| formula | space group | case | theory | remark | theoretical band gap Eg [eV] | observed |
|---|---|---|---|---|---|---|
| CuAl2AsS2 | I-4m2 | on the lattice of CuAl2AsSe2 | GW (G0W0 from r2SCAN) | - | 1.39 | - |
| tetragonal WB | - | - | DFT-LDA | - | 0.00 | band gap 0 eV (a metal, no gap) |
| Pb6S2Se3Te | C2/m, no. 12 | - | HISS+SOC | doubtful: the gap is so narrow that the bands may be crossed or inverted | 0.09 | - |
| Ag5H4F | R-3m, no. 166 | using the Na5H4F cell parameters | SCAN | - | 0.84 | - |
| MnC2N2S2 | P-1, no. 2 | - | PBEsol+DMFT | - | 3.15 | MnC2N2S2 (C2/m): band gap 4.2 eV (powder, diffuse reflectance) |
| BeHgZnSe3 | Imm2 | - | HSE06 hybrid DFT | - | 1.66 | - |
| HfSSe | P3m1, no. 156 | - | r2SCANh | - | 1.19 | - |
| MoRuNb2 | Pmmm, no. 47 | - | vdW-DF2 | - | 0.00 | - |
| Pb5S2Se3 | I4/mmm, no. 139 | (001) plane strained biaxially by +3%, remaining dimensions unchanged | HSE06 hybrid DFT | - | 0.97 | - |
| Ga2CdSe2Te2 | C2, no. 5 | using the MgGa2Se2Te2 cell parameters | HSE06 hybrid DFT | - | 1.94 | - |
| Ga2Ca3As4 | C2/c, no. 15 | using the Ca3Ga2P4 cell parameters | HSE06 hybrid DFT | - | 1.24 | - |
| VO | P4/nmm | +0.75% shear strain between [100] and [001] | r2SCAN meta-GGA | - | 0.00 | - |
| BeSiB | F-43m, no. 216 | using the BeAlB cell parameters | HISS | - | 0.00 | - |
| Mo2STe3 | P-3m1, no. 164 | (0001) biaxial strain, ε = -1% | rVV10 | - | 0.00 | - |
| ScPdPtSn | F-43m | - | MS-PBEl | - | 0.00 | - |
| Zn2MgO3 | P3m1, no. 156 | external pressure of 15 GPa | HSE06 hybrid DFT | - | 3.21 | Zn2MgO3 (alloy, P63mc): band gap 3.99 eV (film, optical transmission) |
| Ga2Se2Te | R-3m | +1% biaxial strain in the (0001) plane | HSE06 hybrid DFT | - | 0.00 | - |
| rock-salt CdS | Fm-3m | +2% biaxial strain in the (001) plane | HSE06 hybrid DFT | - | 0.77 | unstrained CdS (P63mc): band gap 2.42 eV (bulk) |
| ZnSrOTe | P6_3mc, no. 186 | (10-10) biaxial strain, ε = -0.75% | HSE06 hybrid DFT | - | 2.93 | - |
| Sr2MgO2ClBr | I4mm | - | DD-PBE0 | - | 6.50 | - |
| Pb2SeTe | P4/nmm, no. 129 | - | HSE06 hybrid DFT | - | 0.83 | PbSe0.5Te0.5 (alloy, Fm-3m): band gap 0.3 eV (300 K, optical gap) |
| Hf2TiGeC4 | P3m1 | - | HSE06 hybrid DFT | - | 1.64 | - |
| SnTlF3 | R-3, no. 148 | - | HSE06 hybrid DFT | - | 3.94 | - |
| chalcopyrite LiInS2 | I-42d | - | GW (G0W0 from r2SCAN) | - | 3.80 | LiInS2 (orthorhombic, Pna21): band gap 3.57 eV (direct) |